First-principles data

When C15b MgYNi4 is calculated with DFT (r2SCAN), the volume is 14 Å³ per atom. When orthorhombic Al1 As4 In4 P1 (Imm2) (at a pressure of 1.5 GPa) is calculated with hybrid DFT (HSE06), the longest distance from In to its first shell of neighbours is 2.616 Å and the change in volume is -2.223 %. When trigonal ordered Sn0.25Ge0.75 (P3m1) ([11-20] axis strained uniaxially by -3%) is calculated with DFT (r2SCAN), the volume is 25 Å³ per atom. We ran DFT (r2SCAN) on chalcopyrite ZnSnSb2 (under biaxial strain of +2.4% in the (001) plane) and found that its energy relative to the unstrained cell is 7.776 meV/atom and its mean in-plane stress, positive in tension is 1.579 GPa. We ran DFT (PBEsol) on trigonal Br6 Hg1 In1 Rb1 (P312) and found that its lowest optical phonon at the zone centre (negative if imaginary) is 25.40 cm⁻¹, its mean electronic relative permittivity is 3.531 and its long-wavelength refractive index (mean over directions) is 1.879. We ran r2SCANh on rhombohedral Cd4 S1 Se2 Te1 (R3m) (using the Hg4SSe2Te cell parameters) and found that its theoretical band gap is 0.9 eV. When monoclinic Se2 Sn1 Te2 Ti1 (P2/m) is calculated with DFT-LDA, the density of states within about 0.2 eV of the Fermi level is 0.444 states/eV per atom. We ran DFT (PBEsol) on hexagonal Ag1 Al1 Sc1 (P-6m2) and found that its resistivity times mean free path, ρλ (mean over directions) is 9.873 10⁻¹⁶ Ω m², its resistivity times mean free path, ρλ (in the basal plane) is 14.18 10⁻¹⁶ Ω m², its resistivity times mean free path, ρλ (along c) is 6.141 10⁻¹⁶ Ω m², its Poisson's ratio (Hill average) is 0.263, its longitudinal speed of sound in a polycrystal is 5.458 km/s and its transverse speed of sound in a polycrystal is 3.096 km/s. When wurtzite BP ([11-20] axis strained uniaxially by +0.8%) is calculated with DFT (r2SCAN), the volume is 12 Å³ per atom. In the lab, unstrained BP (F-43m) shows a volume of 11.68 Å³/atom (diffraction). We ran hybrid DFT (HSE06) on hexagonal Cu1 In2 Zn1 (P6_3/mmc) and found that its density of states within about 0.2 eV of the Fermi level is 0.317 states/eV per atom. When HfAl2 (P6/mmm) is calculated with hybrid DFT (HSE06), the theoretical band gap is 0.0 eV. When fluorite-type CoSi2 ([111] axis strained uniaxially by -1%) is calculated with DFT (r2SCAN), the resistivity times mean free path, ρλ (in the basal plane) is 9.431 10⁻¹⁶ Ω m², the resistivity times mean free path, ρλ (along c) is 9.268 10⁻¹⁶ Ω m², the energy relative to the unstrained cell is 1.082 meV/atom and the uniaxial stress, positive in tension is -2.862 GPa. When cubic Al1 Fe1 O2 Sc6 (Fm-3m) is calculated with rev-vdW-DF2 (remark: doubtful: it includes the strain energy of another functional's geometry), the formation energy is -1.4 eV per atom. When tetragonal C1 N3 Ta1 Ti3 (P4/mmm) is calculated with DFT (r2SCAN), the volume is 10 Å³ per atom. When hexagonal B2 Ir3 Sr1 (P6/mmm) is calculated with r2SCAN+SOC, the density of states within about 0.2 eV of the Fermi level is 0.156 states/eV per atom. When Ga3AlSbN3 (Pm) is calculated with MACE-MPA-0 (machine-learned potential), the lowest optical phonon at the zone centre (negative if imaginary) is 65.85 cm⁻¹. We ran DFT-LDA on cubic Ga2 O1 Sc6 (Fm-3m) and found that its formation energy is -1.1 eV per atom. We ran DFT-LDA on LaScZn4 (P6/mmm) and found that its density of states within about 0.2 eV of the Fermi level is 0.994 states/eV per atom. When monoclinic Mg1 Se2 Te2 Zn3 (C2) is calculated with PBEsol+D3(BJ) (remark: doubtful: it includes the strain energy of another functional's geometry), the formation energy is -0.5 eV per atom. We ran hybrid DFT (HSE06) on monoclinic K6 O1 Zn3 (C2/m) (remark: without LO-TO splitting) and found that its highest zone-center phonon frequency is 271 cm⁻¹. When BaLaZn2Sn2 (P-3m1) (on the lattice of BaSrZn2Sn2) is calculated with DFT (r2SCAN) (remark: doubtful), the resistivity at 300 K is 125 μΩ cm. We ran DFT (PBEsol) on orthorhombic Al3 Nb2 Pt1 (Cmmm) (under biaxial strain of +2% in the (001) plane) (remark: without LO-TO splitting) and found that its highest zone-center phonon frequency is 341 cm⁻¹. We ran TM on Ti2Si2O7 (C2/m) (remark: doubtful: it includes the strain energy of another functional's geometry) and found that its formation energy is -2.8 eV per atom. We ran DFT (PBEsol) on trigonal Cd1 P2 Sr2 (P3m1) and found that its theoretical smallest direct gap is 0.323 eV. We ran DSH+SOC on rhombohedral Cd2 Pb2 S3 Se1 (R-3m) (shear strain of +2.4% between the [1-100] and [0001] directions) and found that its theoretical band gap is 0.8 eV. We ran PBEsol+D3(BJ) on rhombohedral As2 S2 Se1 (R3m) and found that its formation energy is -0.3 eV per atom. When Sr2Li2AsPO8 (Amm2) is calculated with r2SCAN+D3(BJ), the mean electron effective mass is 0.56 electron masses. We ran r2SCAN+rVV10 on trigonal Mo3 S7 Sn1 Te1 (P3m1) and found that its theoretical band gap is 0.0 eV. We ran DFT (PBEsol) on orthorhombic K1 Na2 P1 (Pmmn) (under biaxial strain of +0.75% in the (001) plane) (remark: without LO-TO splitting) and found that its highest zone-center phonon frequency is 228 cm⁻¹. When SrAl2O4 (P21/m) is calculated with AM05 (remark: doubtful), the mean electron effective mass is 0.43 electron masses. We ran DFT (PBEsol) on cubic Ga1 Ir1 Ru1 Ti1 (F-43m) and found that its formation energy is -0.8 eV per atom. When cubic Cu1 Ga1 Ir1 Pd1 (F-43m) is calculated with HSEsol+SOC, the lowest optical phonon at the zone centre (negative if imaginary) is 157.4 cm⁻¹.